First-principles data

| Formula | Symmetry | Theory | Atomic volume [Å3/atom] | observed |
|---|---|---|---|---|
| In4S2Se3Te | Pm | rev-vdW-DF2 | 26.9 | - |
| hexagonal Pm2O3 | - | DFT-r2SCAN | 15.0 | - |
| O3-NaScO2 | R-3m | DFT-PBEsol | 11.6 | volume 11.77 Å³/atom (diffraction) |
| Li2SnGeO4 | Cm | SevenNet-0 (machine-learned potential) | 12.7 | - |